Simulation summary

At the DFT-PBEsol level, SiGe (space group I-4m2) (+1% uniaxial strain along [110]) shows a theoretical electronic band gap of 0.3 eV. When Si0.5Ge0.5 (alloy, amorphous) is measured, the optical gap is 1.45 eV (film, hydrogenated a-Si,Ge:H, about 50 at.% Ge, glow discharge, Tauc plot).
According to DFT-PBE, MgZrRuGa (space group #216) has a theoretical electronic band gap of 0.0 eV.
According to DFT-PBEsol, YInGa2N4 (space group R3m) has a theoretical electronic band gap of 0.9 eV.
At the GW (G0W0 from PBE) level, CsGeI2Br (space group Pmmm) shows a theoretical electronic band gap of 2.5 eV.
At the DFT-PBE level, ordered InAs0.5Sb0.5 (space group #160) (-1% strain applied along the [1-100] axis) shows a theoretical electronic band gap of 0.0 eV. As measured, InAs0.5Sb0.5 (alloy, zinc blende, F-43m) has a band gap of 0.11 eV (film, 5 K, magneto-infrared transmission).
At the DFT-PBE level, a sheet of SnSSe (on the lattice of PtSSe) shows a theoretical electronic band gap of 0.7 eV.
At the GFN1-xTB (tight binding) level, ordered W0.5Mo0.5S2 (space group #187) (uniaxially strained by +2% along [11-20], zero transverse strain) (remark: doubtful: it relaxed to a cell whose proportions differ from the given one's by over 8%) shows a theoretical electronic band gap of 0.7 eV. In experiments on unstrained W0.5Mo0.5S2 (alloy, P63/mmc), the band gap is 1.4 eV (photoluminescence at ambient conditions).
According to GW (G0W0 from PBE), HfSn3O8 (space group #115) has a theoretical electronic band gap of 2.1 eV.
According to PW91, Li3As2SbO6 (space group C2/m) (on the lattice of Li3V2SbO6) has a theoretical electronic band gap of 0.8 eV.
According to LDA (VWN), a two-dimensional (2D) nanosheet of TaMoSe4 has a theoretical electronic band gap of 0.0 eV.
According to HSE06@PBE, MgSnO3 (space group #148) (ordered R-3 structure with 38% unlike-atom pairs) has a theoretical electronic band gap of 3.3 eV. When MgSnO3 (phase not stated) is measured, the optical gap is 3.38 eV (film, direct allowed, spray-deposited from 1:1 Mg:Sn solution, annealed at 500 C, Tauc plot).
According to HSE06@PBE, Ge3Si3N8 (space group R3) (+2.4% biaxial strain in the (10-10) plane) has a theoretical electronic band gap of 3.7 eV.
According to LAK, BaSrHfSnO6 (space group #84) has a theoretical electronic band gap of 5.2 eV.
At the PBE+D3(BJ) level, WMoS2Se2 (space group #187) shows a theoretical electronic band gap of 0.6 eV. In the lab, WMoS2Se2 (alloy, P63/mmc) shows an optical gap of 1.74 eV (nanostructure, UV-Vis absorbance).
According to r²SCAN0+SOC, ordered CdSe0.5Te0.5 (space group #160) (at the lattice parameters of Hg2SeTe) has a theoretical electronic band gap of 1.5 eV.
According to hybrid DFT (HSE06), MgAl2SnO6 (space group #164) has a theoretical electronic band gap of 1.3 eV.
At the DFT-PBEsol level, Sc2Ti2Se7 (space group C2/m) shows a theoretical electronic band gap of 0.3 eV.
According to PBE+U, InSbNi2O6 (space group R3) (-2% biaxial strain in the (0001) plane) has a theoretical electronic band gap of 1.2 eV.
At the DFT-PBEsol level, Ba2Zr2Ni3O8 (space group #139) shows a theoretical electronic band gap of 0.0 eV.
At the DFT-PBE level, ReSn2S3Se3 (space group #156) shows a theoretical electronic band gap of 0.0 eV.
According to r²SCAN+rVV10, HfSiO4 (space group P-421m) (at 2.5 GPa) has a theoretical electronic band gap of 3.7 eV. When HfSiO4 (amorphous) at ambient pressure is measured, the band gap is 6.0 eV.
According to DFT (LDA), 1T-SnSe2 has a theoretical electronic band gap of 0.2 eV. Measurements on it find a band gap of 1.0 eV.
At the DFT-PBE level, PbGe3O8 (space group #65) shows a theoretical electronic band gap of 0.0 eV.
According to DFT-PBE, Fe5Co2MnNi2 (space group #123) (under 6 GPa) has a theoretical electronic band gap of 0.0 eV.